Within r²SCAN, V3Cr4 in R3m, No. 160 is found to have an E_form of 0.03 eV atom⁻¹.
Within r²SCAN, spinel CdGa2O4 is found to have an E_form of -1.85 eV atom⁻¹. Experiment gives CdGa2O4 (Fd-3m) a formation enthalpy of -1356 kJ/mol, or -2.007 eV/atom (298 K, Kubaschewski's thermochemical tables).
Within r2SCAN+rVV10, scheelite-type SrWO4 is found to have a total magnetic moment per atom of 0.00 μB/atom.
The neutral V_I defect in CuInI4 in I-4, No. 82 was studied in r2SCAN+rVV10, where its vacancy-induced change in total magnetic moment equals 1 Bohr magnetons.